Compound	Symmetry	Functional	Remark	Formation energy from the elements [eV per atom]	observed
Hf2Ga	I4/mcm	rSCAN	doubtful: it includes the strain energy of another functional's geometry	-0.47	-
Al5Mo	P6322	DFT (LDA)	-	-0.25	-
MoHfN2	P-6m2	DFT (r2SCAN)	-	-0.94	-
zinc-blende CdSe	F-43m	DFT (PBE)	-	-0.62	CdSe (P63mc): formation enthalpy = -140 kJ/mol, or -0.75 eV/atom (298 K, thermochemical tables)